{"formula": "thortveitite-type Lu2Si2O7", "xc": "BLYP+D3", "volume [Å³/atom]": 13, "experiment": "volume = 12.51 Å³/atom (293 K, diffraction)"}
{"formula": "trigonal Li2Nb2Se3S", "sg": "P3m1", "xc": "PBEsol+DMFT", "largest lasting moment of a d shell in the paramagnet [μB]": 0.063, "largest instantaneous moment of a d shell [μB]": 1.682}
{"formula": "Au3Cu3P2S8", "sg": "P1", "xc": "PET-OMat-S (machine-learned potential)", "volume [Å³/atom]": 20}
{"formula": "trigonal InGaPSb", "sg": "P3m1", "xc": "SevenNet-0 (machine-learned potential)", "volume [Å³/atom]": 28}
{"formula": "trigonal As2WTe3", "sg": "P-3m1", "xc": "DFT-LDA", "density of states within about 0.4 eV of the Fermi level [states/eV per atom]": 0.526}
{"formula": "rhombohedral S", "sg": "R-3", "xc": "r2SCAN meta-GGA", "computed band gap [eV]": 2.5, "experiment": "S (orthorhombic, Fddd): band gap = 2.6 eV"}
{"formula": "tetragonal AgAl3Bi2Se2", "sg": "P-4m2", "case": "under 1 GPa pressure", "xc": "DFT-LDA", "volume [Å³/atom]": 27}
{"formula": "tetragonal Mg4Sc6HfZr", "sg": "I4/mmm", "xc": "r2SCAN meta-GGA", "lattice constant a [Å]": 4.612, "lattice constant c [Å]": 26.57, "density [g/cm³]": 3.741, "mean distance to the nearest neighbour [Å]": 3.174, "shortest distance from Mg to its first shell of neighbours [Å]": 3.184, "longest distance from Mg to its first shell of neighbours [Å]": 3.261}
{"formula": "monoclinic ZrVSi2O7", "sg": "C2", "case": "in the ferromagnetic phase", "xc": "r2SCAN meta-GGA", "largest spin moment on one atom [μB]": 2.627}
{"formula": "tetragonal HgTa2O6", "sg": "P4_2/mnm", "case": "biaxially strained by -1.5% in the (001) plane", "xc": "HSE06 hybrid DFT", "computed smallest direct gap [eV]": 3.906, "energy relative to the unstrained cell [meV/atom]": 5.130, "mean in-plane stress, positive in tension [GPa]": -4.066}
{"formula": "PbBiAsO5", "sg": "P-1", "xc": "LMBJ", "remark": "doubtful", "hole mass (harmonic mean over directions) [m_e]": 1.516}
{"formula": "WGaCl6", "sg": "F-43m", "xc": "GGA-PBEsol", "density of states within about 0.2 eV of the Fermi level [states/eV per atom]": 0.851}
{"formula": "monoclinic MgCuGaTe3", "sg": "Cm", "xc": "WC", "mean electron mass [m_e]": 0.08}
{"formula": "Mn3Ge", "sg": "I4/mmm", "xc": "HSE06 hybrid DFT", "density of states within about 0.2 eV of the Fermi level [states/eV per atom]": 0.292, "spin polarisation near the Fermi level [%]": -51.45, "largest spin moment on one atom [μB]": 3.969, "experiment": "ordered moment = 3.4 μB (D0_22, for Mn, 298 K, composition Mn3.4Ge, site I)"}
{"formula": "orthorhombic PbAu2SiSe4", "sg": "I222", "xc": "GGA-PBEsol", "remark": "doubtful: it relaxed to a cell whose proportions differ from the given one's by over 8%", "mean electron mass [m_e]": 0.29}
{"formula": "Pb2HfNbO6", "sg": "Fm-3m", "xc": "HSE06 hybrid DFT", "remark": "doubtful: it includes the strain energy of another functional's geometry", "energy relative to the P4/mmm structure [meV/atom]": 5.05}
{"formula": "monoclinic Co2IrPd", "sg": "P2_1/m", "xc": "PET-OMat-S (machine-learned potential)", "shear modulus (Hill average) [GPa]": 91.56, "Young's modulus (Hill average) [GPa]": 238.5, "Poisson's ratio (Hill average)": 0.302, "longitudinal speed of sound in a polycrystal [km/s]": 4.958, "transverse speed of sound in a polycrystal [km/s]": 2.639, "elastic Debye temperature [K]": 371.9}
{"formula": "orthorhombic Mn2CoPt2Fe3", "sg": "Amm2", "xc": "r2SCAN meta-GGA", "density of states within about 0.2 eV of the Fermi level [states/eV per atom]": 0.340, "spin polarisation near the Fermi level [%]": -18.25, "largest spin moment on one atom [μB]": 3.741}
{"formula": "trigonal Cu2TiN2", "sg": "P-3m1", "xc": "GGA-PBEsol", "computed band gap [eV]": 0.0}
{"formula": "rhombohedral Pt3AuSn8", "sg": "R-3", "xc": "GGA-PBEsol", "density of states within about 0.4 eV of the Fermi level [states/eV per atom]": 0.494}
{"formula": "monoclinic C4H4O2", "sg": "P2_1", "case": "(001) in-plane biaxial strain of +3%, no out-of-plane cell relaxation", "xc": "GW (G₀W₀@PBEsol)", "computed band gap [eV]": 7.0}
{"formula": "tetragonal WMo8", "sg": "I4/mmm", "xc": "EAM (force field)", "remark": "without LO-TO splitting", "top optical phonon [cm-1]": 256}
{"formula": "monoclinic Ti2V2Si2C", "sg": "Cm", "case": "under 9 GPa pressure", "xc": "GGA-PBEsol", "volume [Å³/atom]": 12}
{"formula": "monoclinic In3GaSe3S", "sg": "Cm", "case": "(100) in-plane biaxial strain of +2%, no out-of-plane cell relaxation", "xc": "DFT-LDA", "computed band gap [eV]": 0.2}
{"formula": "rhombohedral Ta2Cr3Fe", "sg": "R-3m", "xc": "r2SCAN meta-GGA", "net moment [μB/atom]": 0.6}
{"formula": "rhombohedral AgSn2Sb", "sg": "R-3m", "xc": "r2SCAN meta-GGA", "volume [Å³/atom]": 26}
{"formula": "orthorhombic TaVNi4", "sg": "Pmmn", "xc": "vdW-DF-cx", "remark": "doubtful: it includes the strain energy of another functional's geometry", "energy of formation [eV/atom]": -0.3}
{"formula": "cubic MgNi2Al", "sg": "Fm-3m", "xc": "GGA-PBEsol", "volume [Å³/atom]": 13}
{"formula": "monoclinic Cd4SnSiO8", "sg": "P2/m", "xc": "GGA-PBEsol", "remark": "doubtful", "hole mass (harmonic mean over directions) [m_e]": 4.884}
{"formula": "tetragonal Cu2CdSnTe4", "sg": "I-42m", "xc": "CHGNet 0.3.0 (machine-learned potential)", "volume [Å³/atom]": 31}
{"formula": "cubic Nb3Sn", "xc": "PET-OMat-S (machine-learned potential)", "volume [Å³/atom]": 19, "experiment": "volume = 18.49 Å³/atom (diffraction)"}
{"formula": "IrMn8", "sg": "I4/mmm", "xc": "r2SCAN meta-GGA", "remark": "not the ground state; doubtful", "bulk modulus [GPa]": 317}